DFT results

PtPd2Ni3Si3 (#6), biaxial ε_∥ = +2%, (001) plane
functional: GGA-PBEsol
D(E) averaged from about 0.2 eV below to about 0.2 eV above E_F: 0.254 states/eV per atom

Hf2NbN3 (#139), -1.2% strain applied along the [001] axis
functional: r²SCAN
D(E) averaged from about 0.2 eV below to about 0.2 eV above E_F: 0.314 states/eV per atom
E_strain: 2.970 meV per atom
σ_uniaxial (tensile > 0): -6.971 GPa

wurtzite GaBi (P63mc)
functional: revPBE
remark: doubtful
D(E) averaged from about 0.2 eV below to about 0.2 eV above E_F: 0.054 states/eV per atom

LiAu2 (#164), biaxial ε_∥ = +1.2%, (0001) plane
functional: GGA-PBEsol
D(E) averaged from about 0.2 eV below to about 0.2 eV above E_F: 0.255 states/eV per atom
avg. Fermi velocity v_F: 11.82 10⁵ m/s
mean in-plane stress σ_∥ (positive = tensile): 3.489 GPa

aluminum (Al)
functional: LAK
D(E) averaged from about 0.2 eV below to about 0.2 eV above E_F: 0.336 states/eV per atom
avg. Fermi velocity v_F: 15.63 10⁵ m/s
direction-averaged Drude plasma frequency: 12.36 eV
⟨ρλ⟩ (orientational average): 5.424 10⁻¹⁶ Ω m²
experiment: plasma energy = 12.5 eV (Drude fit to optical data), product of resistivity and mean free path = 7.6 10⁻¹⁶ Ω m² (single crystal, by Fuchs' model, residual resistivity against thickness)

Ni2TaSi (#99)
functional: DFT-LDA
D(E) averaged from about 0.2 eV below to about 0.2 eV above E_F: 0.744 states/eV per atom
avg. Fermi velocity v_F: 3.536 10⁵ m/s

Au4NBr (#119)
functional: WC
D(E) averaged from about 0.2 eV below to about 0.2 eV above E_F: 0.194 states/eV per atom

AgCu2In (F-43m)
functional: GGA-PBE
D(E) averaged from about 0.2 eV below to about 0.2 eV above E_F: 0.277 states/eV per atom
avg. Fermi velocity v_F: 12.61 10⁵ m/s

V2WNb2C5 (#166), biaxial ε_∥ = -1%, (0001) plane
functional: GGA-PBEsol
D(E) averaged from about 0.2 eV below to about 0.2 eV above E_F: 0.502 states/eV per atom
E_strain: 3.506 meV per atom
mean in-plane stress σ_∥ (positive = tensile): -5.593 GPa

TaInF5 (Immm)
functional: rev-vdW-DF2
remark: doubtful
D(E) averaged from about 0.2 eV below to about 0.2 eV above E_F: 0.553 states/eV per atom

TiPd5 (#216)
functional: rSCAN
D(E) averaged from about 0.2 eV below to about 0.2 eV above E_F: 0.742 states/eV per atom

titanium monosilicide (TiSi) (#65), +0.8% strain applied along the [001] axis
functional: GGA-PBEsol
D(E) averaged from about 0.2 eV below to about 0.2 eV above E_F: 0.563 states/eV per atom
E_strain: 0.436 meV per atom
σ_uniaxial (tensile > 0): 1.346 GPa

silicon (Si) (#221)
functional: PW91
D(E) averaged from about 0.2 eV below to about 0.2 eV above E_F: 0.427 states/eV per atom
avg. Fermi velocity v_F: 13.09 10⁵ m/s

NbSiC2 (#160), under +4.5% shear between [1-100] and [11-20]
functional: GGA-PBE
D(E) averaged from about 0.2 eV below to about 0.2 eV above E_F: 0.469 states/eV per atom
avg. Fermi velocity v_F: 3.317 10⁵ m/s
E_strain: 9.821 meV per atom
shear stress component: 5.621 GPa

sulfur (S) (#12)
functional: SCAN
D(E) averaged from about 0.2 eV below to about 0.2 eV above E_F: 0.349 states/eV per atom
avg. Fermi velocity v_F: 4.863 10⁵ m/s

NbRuB (#189)
functional: r²SCAN
D(E) averaged from about 0.2 eV below to about 0.2 eV above E_F: 0.623 states/eV per atom